DFT results

| Formula | Symmetry | Case | experimental value | Theory | Remark | Result |
|---|---|---|---|---|---|---|
| Fe2 Ni1 | Cmmm, No. 65 | - | - | DFT (PBE) | - | ΔHf 0.01 eV/atom |
| Pd2TeSeS2 | - | sheet, -1% biaxial strain in its plane | - | DFT (PBEsol) | doubtful | CBM depth below vacuum 3.98 eV |
| Al2 As1 Bi1 | P3m1, No. 156 | - | - | DFT (PBE) | - | lowest zone-center optical phonon frequency (negative if imaginary) 44.63 cm⁻¹ |
| w-boron nitride | P6_3mc, No. 186 | under biaxial strain of +1.5% in the (0001) plane | unstrained BN (hexagonal, P63/mmc): band gap = 5.8 eV (direct) | PBE0@PBE | - | computed VBM–CBM gap 7.35 eV |
| ordered Sn0.125Si0.875 | Pmm2, No. 25 | - | - | DFT-LDA | - | ΔHf 0.06 eV/atom |
| CoCu3 | Fm-3m | - | - | PET-OMat-S (machine-learned potential) | - | ΔHf 0.20 eV/atom |
| Ga2 Pt3 Sb2 | C2/m, No. 12 | - | - | PET-OMat-S (machine-learned potential) | - | bulk modulus B0 108 GPa |
| ordered In0.5Ga0.5Se | P-6m2, No. 187 | - | - | PBEsol+D3(BJ) | - | hole effective mass (harmonic mean over directions) 0.192 m0 |
| fcc rhenium | - | - | - | LAK | - | mean density of states in a window of roughly ±0.2 eV centred on EF 0.744 states/eV per atom; average Fermi velocity 7.782 10⁵ m/s; orientationally averaged unscreened plasma frequency 9.284 eV; direction-averaged ρλ 4.949 10⁻¹⁶ Ω m² |
| Cu2 Ni1 Sn1 | Amm2, No. 38 | uniaxial strain ε = +0.75% along [100] | - | PET-OMAD-S (machine-learned potential) | - | strain energy 0.358 meV atom⁻¹; axial stress under uniaxial loading (tensile positive) 1.133 GPa |
| vacancy-ordered double perovskite Cs2TeCl6 | Fm-3m | +2% biaxial strain in the (001) plane | - | DFT (PBEsol) | - | lowest zone-center optical phonon frequency (negative if imaginary) 33.01 cm⁻¹; one-third of the trace of the high-frequency dielectric tensor 3.326; zero-frequency electronic refractive index (directional average) 1.824; refractive index difference ne − no 0.000 |
| Al3 Co1 Ni1 | R3m, No. 160 | -3% (0001) biaxial strain, out-of-plane dimension fixed | - | DFT (PBEsol) | - | net magnetization 0.24 μB per atom |
| Sn2GeC | I212121 | - | - | DFT (PBEsol) | - | density 6.383 g cm⁻³; mean nearest-neighbour distance 2.247 Å; a-axis length 5.556 Å; lattice parameter b 5.709 Å; c lattice constant 10.57 Å; ⟨d⟩ from the C site to its 4 NNs 2.137 Å |
| Al2 C3 Ta5 | R-3m, No. 166 | under 16 GPa | - | DFT (PBE) | - | mean density of states in a window of roughly ±0.2 eV centred on EF 0.166 states/eV per atom |
| L12 Cu3Al | - | - | - | DFT (PBEsol) | - | mean atomic volume 12.0 Å3/atom |
| Co1 Se4 V2 | C2/m, No. 12 | uniaxial strain ε = +1% along [100] | - | r2SCAN meta-GGA | - | mean density of states in a window of roughly ±0.2 eV centred on EF 0.652 states/eV per atom; strain energy 0.682 meV atom⁻¹; axial stress under uniaxial loading (tensile positive) 1.312 GPa |
| MnAuZn2 | P4/mmm | - | - | r²SCAN+rVV10 | - | mean density of states in a window of roughly ±0.2 eV centred on EF 0.490 states/eV per atom; average Fermi velocity 5.500 10⁵ m/s; spin polarisation near the Fermi level -27.64 %; maximum site-projected spin moment 3.325 Bohr magnetons |
| ordered Sn0.2Si0.8C | R3m, No. 160 | under biaxial strain of +1.5% in the (0001) plane | - | MACE-MPA-0+D3(BJ) (machine-learned potential) | - | mean atomic volume 11.7 Å3/atom |
| Fe1 La5 Pb3 | P6_3/mcm, No. 193 | - | - | DFT (PBE) | - | mean atomic volume 31.8 Å3/atom |
| Ga3 Pt5 | Cmmm, No. 65 | under 10 GPa | Ga3 Pt5 (Cmmm): a = 7.44, b = 8.031, c = 3.948 Å (diffraction, on the paper's own axes) | DFT (PBE) | - | a-axis length 7.426 Å; lattice parameter b 7.962 Å; c lattice constant 3.940 Å; density 16.89 g cm⁻³; mean nearest-neighbour distance 2.602 Å; shortest Pt nearest-neighbour distance 2.510 Å |
| C1 Ge1 Si6 | Cm, No. 8 | - | - | PET-OMat-S (machine-learned potential) | - | ΔHf 0.18 eV/atom |
| As2 Ge2 O5 | P-3m1, No. 164 | at the lattice parameters of Ge2Sb2O5 | - | rev-vdW-DF2 | doubtful | mean density of states in a window of roughly ±0.2 eV centred on EF 0.097 states/eV per atom |
| C1 Ge1 K4 S6 | P-62m, No. 189 | - | - | PET-MAD-S 1.6 (machine-learned potential) | - | lowest zone-center optical phonon frequency (negative if imaginary) 31.35 cm⁻¹ |
| CdHgCl2Br2 | P21/m | +1.6% uniaxial strain along [010] | - | vdW-DF2 | - | conduction-band effective mass 0.34 m0 |
| AuCdSb | F-43m | - | - | DFT (PBEsol) | without LO-TO splitting | maximum zone-center phonon frequency (no LO-TO splitting) 114 cm⁻¹ |
| Hf1 Pt1 S4 | P2/m, No. 10 | - | - | DFT-LDA | - | conduction-band effective mass 0.42 m0 |
| CsCaVF6 | Imma | - | - | r2SCAN meta-GGA | - | maximum site-projected spin moment 1.850 Bohr magnetons |
| Al2 N7 Sc3 Y2 | R3m, No. 160 | - | - | PET-OMAD-S+D3(BJ) (machine-learned potential) | - | mean atomic volume 10.9 Å3/atom |
| Al2 Ga1 N3 | P6_3mc, No. 186 | - | - | PBE+D3(BJ) | doubtful: it includes the strain energy of another functional's geometry | ΔHf -1.30 eV/atom |
| As1 Ga1 In1 N1 | P3m1, No. 156 | under biaxial strain of +0.8% in the (0001) plane | - | PBE+D3 | - | mean density of states in a window of roughly ±0.2 eV centred on EF 0.314 states/eV per atom; average Fermi velocity 4.277 10⁵ m/s |
| thorium dioxide | I4_1/amd, No. 141 | - | - | SevenNet-l3i5 (machine-learned potential) | - | E − E_fluorite 199.1 meV atom⁻¹ |
| As1 Fe1 O3 | R3m, No. 160 | - | - | DFT (PBEsol) | not the ground state | net magnetization 0.98 μB per atom |